Formula	Space group	System	Method	Remark	Result	measured
zircon-type ScPO4	I41/amd	-	r²SCAN	doubtful	mean electron mass 4.75 m_e	-
Li-Pd-In compound Li2PdIn	F-43m, #216	+1% uniaxial strain along [111]	PBE	-	lattice constant a 6.419 Å; density 5.905 g/cm³; mean distance to the nearest neighbour 2.770 Å; shortest distance from Pd to its first shell of neighbours 2.768 Å; longest distance from Pd to its first shell of neighbours 2.813 Å; mean transverse strain -0.249 %	-
Ge5C3	Pmm2, #25	-	PBE	-	density of states within about 0.2 eV of the Fermi level 0.113 states/eV per atom	-
cobalt nickel boride CoNi3B2	Fmm2, #42	-1% uniaxial strain along [001]	WC	-	calculated band gap 0.0 eV	-
HfGeO4	P-4m2	-	revPBE	-	calculated smallest direct gap 1.129 eV	-
hafnium zirconium tantalum nitride HfZr2TaN4	P3m1, #156	-0.5% biaxial strain in the (0001) plane	PET-OMAD-S (machine-learned potential)	-	volume 11 Å³/atom	-
Mn-Co compound MnCo	P-6m2, #187	-	PBEsol	-	volume 10 Å³/atom	-
Pb4As	I4/mmm	-	MACE-MPA-0 (machine-learned potential)	-	energy of formation 0.0 eV/atom	-
In3ScAl2N6	P31m	-2.4% uniaxial strain along [11-20]	PET-MAD-S 1.6 (machine-learned potential)	-	volume 13 Å³/atom	-
tantalum titanium silicide TaTiSi2	Cmmm, #65	-	r²SCAN	-	density of states within about 0.2 eV of the Fermi level 0.482 states/eV per atom	-
sodium iron oxide Na2FeO4	Cmcm, #63	no spin	PBE	-	energy relative to the ferromagnetic start 469.9 meV per Fe atom	-
GeSi7	P-43m	-	AM05+SOC	doubtful: it includes the strain energy of another functional's geometry	energy of formation 0.0 eV/atom	-
LuPO4	P6422, #181	-	HSE06@PBE	-	calculated band gap 7.2 eV	LuPO4 (I41/amd): optical gap = 8.6 eV (host exciton creation energy)
Sc2O3	R3m	-1.2% uniaxial strain along [11-20]	PBEsol	-	lattice constant a 3.395 Å; lattice constant c 18.27 Å; density 3.805 g/cm³; mean distance to the nearest neighbour 2.038 Å; shortest distance from Sc to its first shell of neighbours 1.960 Å; longest distance from Sc to its first shell of neighbours 2.270 Å	unstrained Sc2O3 (Ia-3): density = 3.8 g/cm³
Hf5Al2C3	R-3m	-	SevenNet-0 (machine-learned potential)	-	lowest optical phonon at the zone centre (negative if imaginary) 33.48 cm⁻¹	-
indium yttrium scandium nitride InYSc2N4	Pmm2, #25	-	PBE	-	density 4.874 g/cm³; mean distance to the nearest neighbour 2.166 Å; lattice constant a 3.819 Å; lattice constant b 4.694 Å; lattice constant c 6.644 Å; mean distance from the Sc site to its 3 nearest neighbours 2.145 Å	-
Cu-Pt compound Cu5Pt3	P-6m2, #187	-	SevenNet-0 (machine-learned potential)	-	bulk modulus 165 GPa	-
Ni	-	-	PBE	-	volume 11 Å³/atom	volume = 10.94 Å³/atom (293 K, diffraction)
indium aluminum oxide InAlO3	Imma, #74	-2% biaxial strain in the (010) plane	PBE	-	lattice constant a 5.202 Å; lattice constant b 7.734 Å; lattice constant c 5.007 Å; density 6.257 g/cm³; mean distance to the nearest neighbour 1.940 Å; shortest distance from O to its first shell of neighbours 1.875 Å	-
cubic PbTiO3	Pm-3m	-	optB88-vdW	-	calculated band gap 1.7 eV	-
hafnium germanide HfGe2	Cmcm, #63	+4.5% shear strain between [010] and [001]	SevenNet-0 (machine-learned potential)	-	energy relative to the unstrained cell 3.769 meV/atom; shear stress 1.590 GPa	-
ordered Ge0.5Si2.5N4	Pm, #6	+2.4% biaxial strain in the (010) plane	LDA	-	volume 11 Å³/atom	-
Zr5C2N3	C2/m, #12	-	r²SCAN	-	shortest distance from Zr to its first shell of neighbours 2.288 Å; longest distance from Zr to its first shell of neighbours 2.354 Å	-
lithium iron tin germanide LiFe6SnGe3	R3m, #160	-	MS2	-	density of states within about 0.4 eV of the Fermi level 0.500 states/eV per atom; spin polarisation near the Fermi level -48.42 %; largest spin moment on one atom 1.667 μB	-
ordered TiSi0.75Ge0.25	P2/m, #10	+1.6% uniaxial strain along [001], other dimensions held	PBEsol	-	mean distance to the nearest neighbour 2.622 Å; shortest distance from Ge to its first shell of neighbours 2.668 Å; longest distance from Ge to its first shell of neighbours 2.992 Å	-
lanthanum zinc titanium oxide La2ZnTi3O10	I-4m2, #119	-0.8% biaxial strain in the (110) plane	PBE	-	lattice constant a 3.837 Å; lattice constant c 27.18 Å; density 5.367 g/cm³; mean distance to the nearest neighbour 1.985 Å; shortest distance from O to its first shell of neighbours 1.798 Å; longest distance from O to its first shell of neighbours 1.975 Å	-
ReSSe	P-3m1, #164	-	optB88-vdW	-	density of states within about 0.2 eV of the Fermi level 0.851 states/eV per atom; shear modulus (Hill average) 20.22 GPa; Young's modulus (Hill average) 52.87 GPa; elastic constant C11 85.30 GPa; elastic constant C12 35.84 GPa; elastic constant C13 27.57 GPa	-
Fe-Pt-Ni compound FePtNi2	Pmm2, #25	-	PBE	-	density 12.21 g/cm³; mean distance to the nearest neighbour 2.544 Å; lattice constant a 3.662 Å; lattice constant b 3.716 Å; lattice constant c 7.360 Å; mean distance from the Pt site to its 12 nearest neighbours 2.643 Å	-
trigonal Se	P3121, #152	-	r²SCAN	-	volume 29 Å³/atom	volume = 27.26 Å³/atom (diffraction)
WReS2Te2	P-6m2, #187	-	PBE+D3(BJ)	-	lattice constant a 3.378 Å; lattice constant c 12.64 Å; density 9.164 g/cm³; mean distance to the nearest neighbour 2.557 Å	-
yttrium nickel boride Y3Ni13B2	P6/mmm, #191	at 3 GPa	PBEsol	-	net moment 0.0 μB/atom	Y3Ni13B2 (phase not stated) at ambient pressure: saturation moment per atom = 0.0139 μB (5 K, in 5 T, weak ferromagnetism)
gallium telluride Ga2Te3	-	two-dimensional (2D) nanosheet	PBEsol	-	energy of formation -0.1 eV/atom	-